Calculations on Li2TlAsI6 in R-3, No. 148 (ε_[0001] = -1%, uniaxial) with r²SCAN (remark: without LO-TO splitting) yield a maximum zone-center phonon frequency (no LO-TO splitting) of 235 cm-1.
Calculations on the barium silver molybdenum sulfide BaAg2MoS4 in I222, No. 23 with BEEF-vdW (remark: not the ground state) yield a volume of 25.5 Å^3/atom.
Calculations on the Ti-Ir-Ru-Al compound TiIrRuAl6 in P4mm, No. 99 with PET-OMat-S (machine-learned potential) yield a GH of 47.37 GPa, a Hill-averaged Young's modulus of 123.4 GPa, a second-order elastic constant C11 of 200.8 GPa, a second-order elastic constant C12 of -1.53 GPa, a second-order elastic constant C13 of 95.36 GPa and a second-order elastic constant C33 of 196.0 GPa.
Calculations on calcium dioxide in C2/c, No. 15 (ε_[010] = +1%, uniaxial) with PET-MAD-S 1.6 (machine-learned potential) yield a volume of 12.4 Å^3/atom.
Calculations on the titanium vanadium molybdenum nitride Ti2VMoN2 in Imm2, No. 44 (ε_[001] = -2%, uniaxial) with HISS+SOC yield a calculated energy band gap of 0.00 eV.
Calculations on the magnesium hafnium oxide Mg2HfO4 in C2/m, No. 12 with CAM-B3LYP yield a calculated direct gap Eg,dir of 8.729 eV.
Calculations on MgScNS in P4/mmm, No. 123 with GGA-PBEsol yield a Debye temperature derived from elastic moduli of 706.7 K.
With HISS, we obtain for LaAg2GeSi in I4mm, No. 107 ((001)-plane biaxial strain: +1.2%) (remark: without LO-TO splitting) a maximum zone-center phonon frequency (no LO-TO splitting) of 368 cm-1.
Calculations on CoAs2 in P21/c (+1% uniaxial strain along [010], other dimensions held) with PET-OMat-S (machine-learned potential) yield a strain-induced change in total energy of 1.399 meV atom⁻¹ and a uniaxial stress (+ tensile, − compressive) of 2.859 GPa.
With GGA-PBEsol, we obtain for the Sr-Cu-Zn compound SrCu3Zn2 in P6/mmm, No. 191 a B0 of 85 GPa.
Calculations on the Ti-Pt-Pd compound TiPt6Pd in P4/mmm, No. 123 ((001)-plane biaxial strain: +1%) with HSE yield a DOS within ~0.2 eV of EF of 0.685 states/eV per atom, a strain-induced change in total energy of 2.488 meV atom⁻¹ and an average of the two in-plane principal stresses (tension taken as positive) of 2.389 GPa.
Calculations on CuAg in P-3m1 with HSE (remark: doubtful) yield an avg. Fermi velocity vF of 13.63 10⁵ m/s.
With GGA-PBEsol, we obtain for the nickel boride NiB4 in R-3m, No. 166 ((0001)-plane biaxial strain: -2%) (remark: without LO-TO splitting) a maximum zone-center phonon frequency (no LO-TO splitting) of 964 cm-1.
With HSE, we obtain for B4P3Sb in P3m1, No. 156 (ε_[1-100] = -0.5%, uniaxial) a calculated energy band gap of 0.59 eV.
With PET-OMAD-S (machine-learned potential), we obtain for the Ti-Ag-Zn compound TiAg2Zn in I4/mmm, No. 139 a lowest optical phonon frequency at Γ (imaginary shown as negative) of 118.1 cm-1.
With r²SCAN+D4, we obtain for HgZn4Te5 in R3m a calculated energy band gap of 0.92 eV.
Calculations on SrLaPSe in R3m, No. 160 ((0001)-plane biaxial strain: +0.8%) with GGA-PBEsol yield a lowest optical phonon frequency at Γ (imaginary shown as negative) of 96.39 cm-1.
Calculations on SnFBr in C2/m, No. 12 (at p = 8 GPa) with rVV10 (remark: doubtful) yield a mean nearest-neighbour distance of 2.668 Å, a shortest Sn–neighbor distance in the first coordination shell of 2.470 Å and a longest Sn–X distance (X = first-shell neighbor) of 2.470 Å.
With r²SCAN, we obtain for the titanium vanadium tantalum silicide TiV2TaSi4 in Pmm2, No. 25 a DOS within ~0.2 eV of EF of 0.458 states/eV per atom.
Calculations on ordered Ga0.5Al0.5BAsP in Pm, No. 6 with GGA-PBEsol yield an isotropic aggregate VP of 6.827 km s⁻¹, a shear sound speed (polycrystalline) of 4.074 km s⁻¹ and a Debye temperature derived from elastic moduli of 523.9 K.
Calculations on CdGa2O4 in Imma with MACE-MPA-0 (machine-learned potential) yield a B0 of 160 GPa.
With GGA-PBEsol, we obtain for Sn2Si5Ge in Pm a volume of 23.7 Å^3/atom.
With HSE, we obtain for YWO4 in C2/c a volume of 12.0 Å^3/atom.
In experiments on CuInSe2 (I-42d), the highest zone-centre phonon is 212 cm⁻¹ (unpolarised far-infrared reflectivity). With r²SCAN, we obtain for alpha-copper indium selenide (remark: without LO-TO splitting) a maximum zone-center phonon frequency (no LO-TO splitting) of 211 cm-1.